Simulation summary

Calculations on RhKSe2 (R3m) with DD-r²SCANH yield a calculated largest gap near EF of 1.661 eV and a calculated E_LUMO − E_HOMO of 1.661 eV.

With LDA, we obtain for Au_Sn in Sn2PbSe2Te (P21) (1 in 8) a calculated largest gap near EF of 0.502 eV and a calculated E_LUMO − E_HOMO of 0.000 eV.

Calculations on P_Al in rhombohedral perovskite AlBiO3 (7.14% P) with PBEsol yield a calculated largest gap near EF of 2.635 eV and a calculated E_LUMO − E_HOMO of 0.000 eV.

With GW (G0W0@r²SCAN), we obtain for Ca_Ba (7-fold site) in β-K2SO4-type Ba2SiO4 (1 in 8) a calculated largest gap near EF of 6.948 eV and a calculated E_LUMO − E_HOMO of 6.948 eV.

Calculations on GaAl5P6 (P31m) with r2SCAN yield a calculated largest gap near EF of 2.049 eV and a calculated E_LUMO − E_HOMO of 2.049 eV.

Calculations on Br_O in alpha-TeO2 (1 in 16) with PBEsol yield a calculated largest gap near EF of 1.591 eV and a calculated E_LUMO − E_HOMO of 0.000 eV. As measured, undoped TeO2 (P41212) has a band gap of 3.58 eV (powder, 295 K, diffuse reflectance).

Calculations on Na substituting for Cu in chalcopyrite CuGaSe2 (I-42d) (1 in 8) with r2SCAN yield a calculated largest gap near EF of 0.623 eV and a calculated E_LUMO − E_HOMO of 0.623 eV. As measured, undoped CuGaSe2 (I-42d) has a band gap of 1.63 eV.

With MS0, we obtain for Pt_Rh in RhKTe2 (R3m) (1 in 7) a calculated largest gap near EF of 0.602 eV and a calculated E_LUMO − E_HOMO of 0.000 eV.

Calculations on SnClBr (Pnma) with TASK yield a calculated largest gap near EF of 3.817 eV and a calculated E_LUMO − E_HOMO of 3.817 eV.

With HISS, we obtain for Bi2O2Se (I4/mmm) a calculated largest gap near EF of 1.509 eV and a calculated E_LUMO − E_HOMO of 1.509 eV.

With HSE06, we obtain for Ag_In in wolframite-type VInO4 (P2/c) (1 in 4) a calculated largest gap near EF of 1.487 eV and a calculated E_LUMO − E_HOMO of 0.461 eV.

Calculations on Ti_Nb (site 1 of 2) in Ni5Nb3Sb5 (P1) (1 in 6) with HSE06 yield a calculated largest gap near EF of 0.615 eV and a calculated E_LUMO − E_HOMO of 0.000 eV.

Calculations on Cl substituting for O (site 4 of 4) in Ti3VO8 (P2/m) (1 in 32) with r²SCAN+D3(BJ) (remark: doubtful) yield a calculated largest gap near EF of 0.888 eV.

Calculations on VNbO5 (P21/m) with PBE0 yield a calculated largest gap near EF of 4.288 eV and a calculated E_LUMO − E_HOMO of 4.288 eV.

With vdW-DF, we obtain for N_C in H3Sn2PCO3Cl2 (P-1) (1 in 4) a calculated largest gap near EF of 2.449 eV and a calculated E_LUMO − E_HOMO of 0.000 eV.

Calculations on P_Te (site 2 of 3) in Cd3SeTe2 (P-4m2) (1 in 8) with optB88-vdW yield a calculated largest gap near EF of 0.384 eV and a calculated E_LUMO − E_HOMO of 0.000 eV.

With N12-SX, we obtain for Ge substituting for Zn (site 2 of 8) in ZnS (P3m1) (4.17% Ge) a calculated largest gap near EF of 2.314 eV and a calculated E_LUMO − E_HOMO of 2.314 eV. In the lab, undoped ZnS (β (cubic)) shows a band gap of 3.6 eV (direct).

With HISS, we obtain for Na_Ag in AlAgTe2 (I-42d) (1 in 8) a calculated largest gap near EF of 2.626 eV and a calculated E_LUMO − E_HOMO of 2.626 eV. In the lab, undoped AlAgTe2 (chalcopyrite, I-42d) shows a band gap of 2.27 eV (direct).

With HSE06, we obtain for neutral Cd_i in ZnCdMg2Se4 (Cm) (32-atom cell) a calculated largest gap near EF of 0.985 eV and a calculated E_LUMO − E_HOMO of 0.759 eV.

Calculations on neutral V_F (site 2 of 2) in CuAgBa2Te2F2 (P-4m2) (32-atom cell) with DD-RSH-CAM (remark: doubtful) yield a calculated largest gap near EF of 1.229 eV.

With DD-RSH-CAM, we obtain for As_N in Cd2RuC6N6 (P-31m) (1 in 18) a calculated largest gap near EF of 4.592 eV and a calculated E_LUMO − E_HOMO of 4.592 eV.

Calculations on neutral He_i in SnRaF6 (R-3) (24-atom cell) with HISS yield a calculated largest gap near EF of 8.926 eV and a calculated E_LUMO − E_HOMO of 8.926 eV.

With HSE06, we obtain for Sc_Sr in monazite-type SrSeO4 (1 in 4) a calculated largest gap near EF of 2.310 eV, a calculated E_LUMO − E_HOMO of 2.310 eV, a total spin moment per cell of 1 μB and a largest local spin magnetic moment μ_spin of 0.359 μB.

Calculations on Ga5In3Se6S2 (Pm) with DD-RSH-CAM yield a calculated largest gap near EF of 1.898 eV and a calculated E_LUMO − E_HOMO of 1.898 eV.

With r2SCAN, we obtain for Sb_S in Al2Ag2STe3 (C2) (1 in 6) a calculated largest gap near EF of 1.048 eV and a calculated E_LUMO − E_HOMO of 0.278 eV.

With HSE06, we obtain for Na_Ba in 2H-NiBaO3 (P63/mmc) (1 in 6) a calculated largest gap near EF of 3.035 eV and a calculated E_LUMO − E_HOMO of 0.000 eV.

With HSE06, we obtain for Si substituting for Ge in Bi2Ge3O9 (P63/m) (1 in 6) a calculated largest gap near EF of 4.614 eV and a calculated E_LUMO − E_HOMO of 4.614 eV.

With HSE06, we obtain for S substituting for O (next to 2 H and 1 Se) in CaH4SeO6 (C2/c) (1 in 12) a calculated largest gap near EF of 4.377 eV and a calculated E_LUMO − E_HOMO of 4.377 eV.

With SOGGA11-X, we obtain for Si_Sb (7-fold site) in BaSbH (P1) (1 in 12) (remark: doubtful) a calculated largest gap near EF of 1.733 eV, a calculated E_LUMO − E_HOMO of 1.733 eV and a total spin moment per cell of 1 μB.

Calculations on Al_Be in Be2SrK2F8 (R-3m) (1 in 8) with HSE06 yield a calculated largest gap near EF of 8.753 eV and a calculated E_LUMO − E_HOMO of 0.000 eV.

Calculations on Cl substituting for F (site 2 of 6) in BaRh2F12 (P-1) (1 in 24) with HISS (remark: doubtful) yield a calculated largest gap near EF of 1.825 eV.

With DD-r²SCANH, we obtain for Zn2STe (P3m1) a calculated largest gap near EF of 1.619 eV and a calculated E_LUMO − E_HOMO of 1.619 eV. Measurements on ZnS0.5Te0.5 (alloy) find a band gap of 2.36 eV.